Computed values

compound & symmetry & case & theory & remark & result & measured \\
\hline
NiO & R-3m & - & PBE & - & maximum spin magnetic moment on a single atom 1.351 Bohr magnetons & ordered moment = 2 μB (rhombohedral, for Ni, neutron diffraction) \\
TaZrC$_2$(110) & #123 & film thickness 6.9 Å & PBE & - & vacuum work function 3.3 eV & - \\
CdHgSeTe(11-20) & #160 & film thickness 9.1 Å & PBE+D3 & - & ionization potential 5.3 eV & - \\
MgZn4S5 & - & (11-20) film, about 8 Å thick (on the ordered crystal's own axes), with Te for the outermost S & revPBE & - & ionization potential 5.5 eV & - \\
Ag$_2$AuPd & #25 & neutral missing silver atom (next to 6 Ag, 2 Au and 4 Pd), 32-atom supercell & PBEsol & - & electronic density of states near the Fermi level (within about 0.4 eV) 0.344 states/eV per atom & - \\
wurtzite aluminum phosphide(11-20) & - & film thickness 5.8 Å & PBEsol & - & ionization potential 5.8 eV & - \\
O'3-NaNiO2 & C2/m & (100) surface, 10.0 Å film & r2SCAN & - & ionization potential 5.8 eV & - \\
ordered PtGe$_{0.5}$Si$_{0.5}$(100) & #51 & film thickness 7.4 Å & PBEsol & doubtful & vacuum work function 5.0 eV & - \\
rosiaite (lead metaantimonate) & - & - & SevenNet-0 (machine-learned potential) & - & Voigt–Reuss–Hill shear modulus 40.37 GPa; VRH Young's modulus 104.9 GPa; elastic stiffness c11 196.0 GPa; elastic stiffness c12 93.37 GPa; elastic stiffness c13 50.40 GPa; elastic stiffness c33 89.22 GPa & - \\
Al$_4$Ba & #139 & zinc on the aluminum site (5-fold site), 1 of 20 replaced & r2SCAN & - & energy of substitution -0.1 eV & - \\
MoWC & #18 & neutral missing carbon atom (next to 4 Mo and 2 W), 24-atom cell, μ$_i$ = μ$_i$(pure element) & PBE & doubtful: it includes the strain energy of another functional's geometry & formation energy 0.8 eV & - \\
Ti3Zn3N & Fd-3m & C substituting for N, 1 in 4 & PBEsol & - & energy of substitution 2.2 eV & - \\
BP & P63/mmc & sheet, 2 layers & rVV10 & - & electron effective mass m* 0.09 m_e & - \\
InGaSb2 & P3m1 & - & PET-OMAD-S (machine-learned potential) & - & mean atomic volume 32 Å3/atom & - \\
fcc silver(001) & - & film thickness 8.1 Å & PBE & - & electronic density of states near the Fermi level (within about 0.2 eV) 0.252 states/eV per atom & - \\
HfO$_2$ (hafnium oxide) & #137 & neutral missing oxygen atom, Hf-rich case, periodic cell with 24 atoms & LAK & doubtful: it includes the strain energy of another functional's geometry & formation energy 0.8 eV & - \\
NiPS$_3$ (nickel phosphorus trisulfide) & #12 & neutral missing nickel atom, 30-atom supercell & rVV10 & - & theoretical HOMO-LUMO gap 0.000 eV & - \\
GaN (gallium nitride) & #186 & manganese on the gallium site, (0001)-oriented, in-plane biaxial strain of +4.5%, 1 of 18 sites doped & PBE & - & net spin magnetisation per cell 4 Bohr magnetons; maximum spin magnetic moment on a single atom 3.538 Bohr magnetons & - \\
CdY$_2$P$_2$Br$_2$ & #160 & selenium on the bromine site (3-fold site), doped with 12.5% selenium & PBE & doubtful: the moment doesn't fit the electron count, so bands are partly filled on this k-mesh & net spin magnetisation per cell 0.728 Bohr magnetons; maximum spin magnetic moment on a single atom 0.076 Bohr magnetons & - \\
MnTe$_2$ (manganese ditelluride) & - & (001) film, approximately 8 Å thick, with Ti on the outermost Mn sites & PBE & - & magnetic moment per atom 0.3 Bohr magnetons per atom & - \\
CdZn3O4 & P3m1 & - & PBE & - & theoretical E$_g$ 0.2 eV & CdZn3O4 (alloy, P63mc): band gap = 2.46 eV (film, near-band-edge luminescence) \\
BaSi$_2$ (barium disilicide) & #141 & (110)-oriented surface, film thickness 6.6 Å & PET-MAD-S 1.6 (machine-learned potential) & - & surface energy σ 0.6 J m-2 & - \\
Co$_2$YGe$_2$ & #139 & arsenic on the germanium site, 1 of 10 replaced & rev-vdW-DF2 & doubtful: the average over energy may be far from the value at the Fermi level itself, and can even change the other way & electronic density of states near the Fermi level (within about 0.4 eV) 0.675 states/eV per atom & - \\
ordered SnS$_{0.6}$Se$_{1.4}$ & #8 & sheet, number of layers: 1 & PBE+D3(BJ) & - & ΔE$_f$ -0.3 eV atom⁻¹ & - \\